Computed values

Crystal	Space group	System	Theory	Result	measured
TiPtAl2	P4/mmm	on the lattice of TiNiAl2	hybrid DFT (HSE06)	density of states within about 0.2 eV of the Fermi energy 0.242 states/eV per atom; average Fermi velocity 6.226 10⁵ m/s	-
PuNaCO5	P6_3/mmc, no. 194	biaxially strained by +1.2% in the (11-20) plane	PET-OMat-S (machine-learned potential)	E_strained − E_unstrained 0.738 meV/atom; average in-plane normal stress (+ tensile, − compressive) 0.728 GPa	-
Cr2N	P42/mnm	-	MS-B86bl	formation energy -0.03 eV atom⁻¹	Cr2N (hexagonal, P-31m): formation enthalpy = -25.2 kcal/mol
CsI3	R-3m	-	hybrid DFT (HSE06)	volume 76.1 Å³ per atom	CsI3 (Pnma): volume = 47.45 Å³/atom (diffraction)